Calculated properties

With SevenNet-0 (machine-learned potential), we obtain for Ag3TeO4F (P-43m, No. 215) (remark: without LO-TO splitting) a highest-frequency Γ mode without LO–TO splitting of 700 cm⁻¹.
With r²SCAN, we obtain for ordered Ge0.5Si0.5O2 (P2_1/c, No. 14) (remark: without LO-TO splitting) a highest-frequency Γ mode without LO–TO splitting of 905 cm⁻¹.
With r²SCAN, we obtain for ordered ZnS0.4Se0.2Te0.4 (R3m, No. 160) (+1.5% uniaxial deformation along [1-100]) (remark: without LO-TO splitting) a highest-frequency Γ mode without LO–TO splitting of 326 cm⁻¹.
Calculations on ordered In0.2Al0.8N (I-4m2, No. 119) with MACE-MPA-0 (machine-learned potential) (remark: without LO-TO splitting) yield a highest-frequency Γ mode without LO–TO splitting of 811 cm⁻¹.
Calculations on TiNb2Mn3 (P4/mmm, No. 123) (-1% uniaxial deformation along [100]) with GGA-PBEsol (remark: without LO-TO splitting) yield a highest-frequency Γ mode without LO–TO splitting of 329 cm⁻¹.
With PET-OMAD-S (machine-learned potential), we obtain for SrMgAg5 (I-4m2, No. 119) (+1.5% uniaxial deformation along [001]) (remark: without LO-TO splitting) a highest-frequency Γ mode without LO–TO splitting of 261 cm⁻¹.
With PET-MAD-S 1.6 (machine-learned potential), we obtain for ordered HgS0.4Se0.4Te0.2 (R3m, No. 160) (remark: without LO-TO splitting) a highest-frequency Γ mode without LO–TO splitting of 254 cm⁻¹.
Calculations on Co2Ni3Ag (P4/mmm, No. 123) (+0.75% biaxial strain parallel to (001)) with SevenNet-0 (machine-learned potential) (remark: without LO-TO splitting) yield a highest-frequency Γ mode without LO–TO splitting of 266 cm⁻¹.
Calculations on Ba2SrCaO4 (P2/m) with GGA-PBEsol (remark: without LO-TO splitting) yield a highest-frequency Γ mode without LO–TO splitting of 429 cm⁻¹.
Calculations on ordered Al1.5In0.5S3 (Cm, No. 8) (+3% biaxial strain parallel to (001)) with r²SCAN (remark: without LO-TO splitting) yield a highest-frequency Γ mode without LO–TO splitting of 503 cm⁻¹.
Calculations on TaNb2Mo5 (I4/mmm, No. 139) (-1.5% biaxial strain parallel to (001)) with r²SCAN (remark: without LO-TO splitting) yield a highest-frequency Γ mode without LO–TO splitting of 265 cm⁻¹.
With GGA-PBEsol, we obtain for Sr2Ag (Pnnm, No. 58) (remark: without LO-TO splitting) a highest-frequency Γ mode without LO–TO splitting of 128 cm⁻¹.
Calculations on Mg2Pd (I4/mmm, No. 139) (using the Ti2Pd cell parameters) with optB86b-vdW (remark: without LO-TO splitting) yield a highest-frequency Γ mode without LO–TO splitting of 352 cm⁻¹.
With PET-OMAD-S (machine-learned potential), we obtain for ordered In0.75Al0.25As (P3m1, No. 156) (remark: without LO-TO splitting) a highest-frequency Γ mode without LO–TO splitting of 339 cm⁻¹.
With GGA-PBEsol, we obtain for Be6S5O (P31m, No. 157) (+0.8% biaxial strain parallel to (0001)) (remark: without LO-TO splitting) a highest-frequency Γ mode without LO–TO splitting of 670 cm⁻¹.
With r²SCAN, we obtain for ordered FrTlI1.5Br0.5 (Pm, No. 6) (-2% uniaxial deformation along [001]) (remark: without LO-TO splitting) a highest-frequency Γ mode without LO–TO splitting of 72 cm⁻¹.
Calculations on Mg2AgGaS4 (I-42m, No. 121) with r²SCAN (remark: without LO-TO splitting) yield a highest-frequency Γ mode without LO–TO splitting of 356 cm⁻¹.
Calculations on BaSrCrTaO6 (F-43m, No. 216) (pressurized to 6 GPa) with HSE (remark: not the ground state; without LO-TO splitting) yield a highest-frequency Γ mode without LO–TO splitting of 884 cm⁻¹.
With r²SCAN+D3(BJ), we obtain for Bi4Te4SeS (P2/m) (remark: without LO-TO splitting) a highest-frequency Γ mode without LO–TO splitting of 184 cm⁻¹.
Calculations on CdSiBi2 (I-42d, No. 122) (+1% uniaxial deformation along [100]) with PET-OMat-S (machine-learned potential) (remark: without LO-TO splitting) yield a highest-frequency Γ mode without LO–TO splitting of 279 cm⁻¹.
Calculations on rhombohedral KNbO3 (R3m) (+2% biaxial strain in the (0001) plane, other dimensions held) with GGA-PBEsol (remark: without LO-TO splitting) yield a highest-frequency Γ mode without LO–TO splitting of 568 cm⁻¹. In the lab, unstrained KNbO3 (R3m) shows a highest zone-centre phonon of 600 cm⁻¹ (A1(TO) frequency).
Calculations on V2Mn (I4/mmm, No. 139) with HSE (remark: without LO-TO splitting) yield a highest-frequency Γ mode without LO–TO splitting of 402 cm⁻¹.
With GGA-PBEsol, we obtain for WFe3 (Pm-3m, No. 221) (remark: without LO-TO splitting) a highest-frequency Γ mode without LO–TO splitting of 269 cm⁻¹.
Calculations on FeGa3 (P42/mnm) with GGA-PBEsol (remark: without LO-TO splitting) yield a highest-frequency Γ mode without LO–TO splitting of 346 cm⁻¹. Experimentally, FeGa3 (P42/mnm) has a highest zone-centre phonon of 332.5 cm⁻¹ (tetragonal, single crystal, 300 K, infrared reflectance).